Computed values

At the LAK level, Fe2Ge3 (P-4c2) shows a total magnetic moment per atom of 0.00 μB/atom.
According to PBE+D3, zinc-blende ZnS (F-43m) has a longitudinal acoustic velocity (vL) of 5.39 km s⁻¹, a transverse acoustic velocity of 2.83 km s⁻¹ and a θD of 346 K. As measured, ZnS (F-43m) has a longitudinal speed of sound of 5.38 km/s (sphalerite, isotropic polycrystalline average), a transverse speed of sound of 2.78 km/s (from the shear modulus and density) and a Debye temperature of 315 K (zincblende).
According to DFT-LDA, CsDyCdSe3 (Cmcm) has an enthalpy of formation of -1.38 eV per atom.
According to rVV10, TaMn2 (P6_3/mmc) has a length of lattice vector a of 4.831 angstrom and a unit cell dimension c of 7.959 angstrom. Experiment gives it a = 4.858, c = 7.956 Å (MgZn2 type (C14)).
At the HSE level, Cu3Au-type HfRh3 shows an enthalpy of formation of -0.92 eV per atom.
According to GGA-PBE, titanium nitride (remark: without LO-TO splitting) has a highest optical phonon frequency at Γ of 506 cm⁻¹.
At the BEEF-vdW level, calcium carbide (I4/mmm) shows a length of lattice vector a of 3.921 angstrom and a unit cell dimension c of 6.412 angstrom. As measured, it has a = 3.87, c = 6.37 Å (C11, CaC2 type, form stable below 480 C).
According to r2SCANh, NaV2O4 (C2/c) has a calculated bandgap of 1.16 eV.
At the r²SCAN level, SrBi2Nb2O9 (Cmc21) shows an enthalpy of formation of -2.50 eV per atom.
At the r2SCAN+D3 level, AlB2-type scandium diboride shows a length of lattice vector a of 3.130 angstrom and a unit cell dimension c of 3.508 angstrom. In experiments on it, a = 3.146, c = 3.518 Å (hexagonal).
According to revPBE+D3, LuFe2O4 (R-3m) (remark: D3 may have made this false) has a length of lattice vector a of 3.419 angstrom and a unit cell dimension c of 25.197 angstrom. When it is measured, a = 3.437 Å ((1,1)-type).
At the rev-vdW-DF2 level, ErAu2 (I4/mmm) shows an enthalpy of formation of -0.93 eV per atom.